Computed values

compound & space group & system & lab value & functional & remark & result \\
\hline
NbSe$_{5}$Te$_{3}$W$_{3}$ & P3m1 & -3% uniaxial deformation along [0001] & - & LDA & - & theoretical band gap 0.00 eV \\
BrClO$_{2}$Rb$_{6}$ & Cmmm & - & - & WC & doubtful: it includes the strain energy of another functional's geometry & formation energy from the elements -1.36 eV per atom \\
Cd$_{3}$SeTe$_{3}$Zn & P3m1 & - & - & HSE06 & - & strong optical absorption onset E$_{onset}$ at 10 μm⁻¹ 2.878 eV; reflectance at 589 nm 23.31 %; n(589 nm) 2.856; extinction coefficient k at 589 nm 0.167; n(193 nm) 1.868; extinction coefficient k at 193 nm 2.360 \\
CGe & R3m & - & - & GAM & - & formation energy from the elements 0.49 eV per atom \\
BaSe$_{3}$Y$_{2}$ & P$\bar{3}$m1 & P$\bar{3}$m1 ordered phase & - & PBEsol & - & electronic DOS in a window of about ±0.4 eV centered on the Fermi energy 0.387 states/eV per atom \\
IrPSb & P2$_{1}$/c & +1.6% isotropic strain within the (001) plane & - & SevenNet-0 (machine-learned potential) & - & E$_{strain}$ 4.272 meV per atom; mean biaxial stress (tension positive) 2.239 GPa \\
CdCo$_{4}$Pt$_{5}$ & P4/mmm & - & - & r2SCAN & - & formation energy from the elements -0.17 eV per atom \\
C10H4Br4N2 & Cc & at 6 GPa & - & PET-MAD-S 1.6+D3(BJ) (machine-learned potential) & - & lowest zone-centre optic mode frequency (negative when imaginary) 57.14 1/cm \\
BiGeNaTe$_{3}$ & P3m1 & - & - & SCAN & - & CBM effective mass 0.18 m₀ \\
Co2CrGaO6 & R3 & +1.6% biaxial strain in the (0001) plane & - & vdW-DF-C09 & - & magnetic moment per atom 0.30 μB per atom \\
Br$_{3}$CsPb & Cmcm & - & - & WC & doubtful: it includes the strain energy of another functional's geometry & formation energy from the elements -1.62 eV per atom \\
NiO$_{4}$W & P2/c & - & ordered moment 2.25 μB (single crystal, for Ni, single-crystal neutron diffraction) & SCAN & - & highest spin moment of any atom 1.675 Bohr magnetons \\
Mg4Ag3 & I4/mmm & - & - & r2SCAN & - & cell volume per atom 18.5 Å3/atom \\
C$_{10}$H$_{6}$Cl$_{2}$N$_{4}$ & P$\bar{1}$ & - & - & r2SCAN+D4 & - & cell volume per atom 11.6 Å3/atom \\
PbSi$_{2}$SnTi$_{4}$ & P2/m & - & - & PBEsol & - & B$_{0}$ 100 GPa \\
AgAl$_{4}$ & R$\bar{3}$m & -3.6% uniaxial deformation along [1$\bar{1}$00] & - & PET-OMat-S (machine-learned potential) & - & E$_{strain}$ 4.780 meV per atom; uniaxial stress (+ tensile, − compressive) -2.621 GPa \\
Co$_{2}$PtSi$_{5}$Ti & P3m1 & - & - & LDA & doubtful: it includes the strain energy of another functional's geometry & formation energy from the elements -0.66 eV per atom \\
CrIr$_{2}$Te$_{4}$ & C2/m & - & - & PBEsol & - & magnetic moment per atom 0.55 μB per atom \\
Ba$_{8}$GeP$_{8}$Sn$_{3}$ & P1 & - & - & PET-OMat-S (machine-learned potential) & - & cell volume per atom 32.2 Å3/atom \\
Cl$_{4}$Hf$_{2}$OTe$_{3}$ & Cm & - & - & r2SCAN+D3(BJ) & - & harmonic average of the effective mass of holes over crystal directions 1.771 m₀ \\
Sc2Ge2O7 & C2/m & at 9 GPa & - & evGW0@r2SCAN & - & theoretical band gap 7.37 eV \\
LaCu3O4 & Pm-3n & at 8 GPa & - & WC & - & electronic DOS in a window of about ±0.4 eV centered on the Fermi energy 0.391 states/eV per atom \\
Mg$_{2}$Pt$_{9}$Ru & P4/mmm & - & - & r2SCAN & - & B$_{0}$ 229 GPa \\
MgScCuZn & P-43m & - & - & LDA & doubtful: it includes the strain energy of another functional's geometry & ΔE relative to the F$\bar{4}$3m configuration 59.06 meV per atom \\
AuNi$_{3}$Zn & C2/c & - & - & r2SCAN & - & formation energy from the elements -0.01 eV per atom \\
BaCrO$_{4}$ & I4$_{1}$/a & - & - & PBEsol & - & CBM effective mass 3.48 m₀ \\
CoCuPt$_{4}$Ru$_{2}$ & P4/mmm & -0.5% isotropic strain within the (001) plane & - & r2SCAN & - & magnetic moment per atom 0.77 μB per atom \\
In3Lu4Ga & P4/mmm & - & - & PBEsol & - & electronic DOS in a window of about ±0.2 eV centered on the Fermi energy 0.707 states/eV per atom \\
CH$_{4}$N$_{2}$S & P2$_{1}$2$_{1}$2 & at 0.5 gigapascals & - & rVV10 & - & CBM effective mass 1.17 m₀ \\
AlAsC$_{2}$Hf$_{4}$ & P$\bar{6}$m2 & constrained to the Hf$_{4}$SnC$_{2}$As lattice & - & r2SCAN & - & mean distance to the closest neighbouring atom 2.450 Å; average distance from the Al site to its 12 nearest neighbors 3.202 Å \\
ClF$_{6}$Li & R$\bar{3}$ & - & - & PBEsol+D3 & doubtful: it relaxed to a cell whose proportions differ from the given one's by over 8% & theoretical band gap 2.84 eV \\
CrFe$_{3}$ & R$\bar{3}$m & - & - & MEAM (force field) & - & cell volume per atom 11.8 Å3/atom \\